With PBEsol, we obtain for aluminum orthoniobate (AlNbO4) (P2/c) (remark: doubtful) an orientationally averaged effective hole mass (harmonic average) of 2.068 m_e.
Calculations on Au substituting for Rh in ZrRhP (Pnma) (1 in 8) with TM yield a density of states within about 0.4 eV of the Fermi energy of 0.411 states/eV per atom.
Calculations on a substitutional C impurity at the O site (site 1 of 4) in barium niobium oxide (BaNb7O9) (P4/mmm) (1 in every 18 substituted) with PBEsol+DMFT yield a largest local d moment surviving at long times in the paramagnet of 0.114 μB and a largest instantaneous d-shell magnetic moment of 1.586 μB.
Calculations on neutral antisite Te on the Se sublattice (site 2 of 3) in TaWSe3Te (Imm2) (24-atom supercell) with r2SCAN+SOC yield a density of states within about 0.4 eV of the Fermi energy of 0.392 states/eV per atom.
With MACE-MPA-0 (machine-learned potential), we obtain for ordered CdS0.25Se0.75 (Amm2) a ΔH_f of -0.6 eV/atom.
With r2SCAN, we obtain for a neutral interstitial H atom in La2ScZn intermetallic (P4mm) (32-atom supercell, referenced to the pure elements) a formation enthalpy of -0.9 eV.
With PBEsol, we obtain for neutral antisite Zr on the Sn sublattice in zirconium tin sulfide (Zr5Sn3S) (P63/mcm) (36-atom supercell) a density of states within about 0.4 eV of the Fermi energy of 0.574 states/eV per atom.
Calculations on rhombohedral Ba2BiTaO6 with LC-ωPBE yield a computed widest gap in the density of states around E_F of 8.527 eV and a computed energy of the lowest unoccupied state relative to the highest occupied state of 8.527 eV. As measured, Ba2BiTaO6 (R-3) has a band gap of 3.2 eV (film, 40 nm, optical absorption).